Calculated properties

[HSE06+D3] monoclinic Bi6Se2S4Te3 [Cm]: volume = 29.5 Å^3/atom
[PBEsol] tetragonal silver aluminum selenide [P42/m]: volume = 28.1 Å^3/atom [measured: AgAlSe2 (I-42d): volume 23.83 Å³/atom (diffraction)]
[HSE06] monoclinic Ba5Bi2O2 [C2/m]: volume = 35.0 Å^3/atom
[r2SCAN] tetragonal Ta8Sn [I4/mmm]: volume = 18.4 Å^3/atom
[r²SCAN+D3(BJ)] tetragonal VPd2Zn [P4/mmm]: volume = 13.7 Å^3/atom
[PBEsol] MoRh2Co [Amm2]: volume = 13.0 Å^3/atom
[PBEsol] orthorhombic FeSc2Ge2 [Immm]: volume = 16.5 Å^3/atom
[SCAN+rVV10] trigonal GaGeO3 [P-31m]: volume = 12.4 Å^3/atom
[PET-OMat-S (machine-learned potential)] trigonal HfCo2P2 [P-3m1]: volume = 13.9 Å^3/atom
[SevenNet-l3i5 (machine-learned potential)] orthorhombic Au2Bi2O2SeS [Imma]: volume = 19.2 Å^3/atom
[rMS-RPBEl] Ba2BiSbO6 [R-3]: volume = 16.2 Å^3/atom [measured: volume 15.66 Å³/atom (diffraction)]
[PBEsol] monoclinic La3YRu4Pb4Si4 [Cm]: volume = 21.5 Å^3/atom
[r2SCAN] tetragonal TbPd2Ge2 [I4/mmm]: volume = 18.3 Å^3/atom
[SevenNet-0 (machine-learned potential)] TiV3Mo4Pd4 [I4mm]: volume = 15.0 Å^3/atom
[r2SCAN] orthorhombic Au2CuSn3 [Cmcm]: volume = 21.6 Å^3/atom
[PBEsol] tetragonal Fr5HF4 [I4/m]: volume = 28.9 Å^3/atom
[r2SCAN] hexagonal Ta2RuAl3 [P63/mmc]: volume = 15.3 Å^3/atom
[PET-OMAD-S (machine-learned potential)] tetragonal NbIr8 [I4/mmm]: volume = 14.3 Å^3/atom
[PBEsol] hexagonal BiSbSi3S9 [P63]: volume = 25.5 Å^3/atom
[PBEsol] tetragonal TaV2W3 [P4/mmm]: volume = 15.0 Å^3/atom
[r²SCAN+D3(BJ)] 12H-cadmium iodide [P-3m1]: volume = 36.1 Å^3/atom [measured: CdI2 (P3m1): volume 35.45 Å³/atom (diffraction)]
[HSE12s] orthorhombic AlIn2Ga3As2Sb4 [C222]: volume = 23.0 Å^3/atom
[PBEsol] orthorhombic SnSO [Imma]: volume = 18.5 Å^3/atom
[PBEsol+D3(BJ)] tetragonal Cs2CuAuCl6 [I4/mmm]: volume = 25.1 Å^3/atom